Simulation summary

| formula | symmetry | system | theory | result | lab value |
|---|---|---|---|---|---|
| Cu2MnSn | Cmcm | -1.5% biaxial strain in the (100) plane | PET-OMat-S (machine-learned potential) | volume 15 Å³/atom | unstrained Cu2MnSn (Fm-3m): volume 14.72 Å³/atom (diffraction) |
| Ni2AlGe | Fm-3m, no. 225 | on the lattice of Ni2MnGe | AM05 | magnetic moment 0.0 μB/atom | - |
| SC16 AlAs | - | - | GFN1-xTB (tight binding) | volume 19 Å³/atom | AlAs (F-43m): volume 22.67 Å³/atom (diffraction) |
| B2 TiFe | - | - | DFT (r2SCAN) | volume 13 Å³/atom | volume 13.18 Å³/atom (diffraction) |